When Ti₃TaNb₂W₃Al₃ [Imm2, orthorhombic] is calculated with r2SCAN (remark: without LO-TO splitting), the highest-frequency Γ mode without LO–TO splitting is 345 cm-1. When Cu₂GaAlTe₂Se₂ [C2, monoclinic] is calculated with PBEsol (remark: without LO-TO splitting), the highest-frequency Γ mode without LO–TO splitting is 325 cm-1. When HfO2 [P42/nmc] (+1.8% shear strain between [001] and [110]) is calculated with LDA (remark: without LO-TO splitting), the highest-frequency Γ mode without LO–TO splitting is 677 cm-1. In experiments on unstrained HfO2 (P21/c), the highest zone-centre phonon is 773 cm⁻¹ (Raman scattering). When Ni₄AlGe₃ [Im3̄m, cubic] is calculated with r2SCAN (remark: without LO-TO splitting), the highest-frequency Γ mode without LO–TO splitting is 290 cm-1.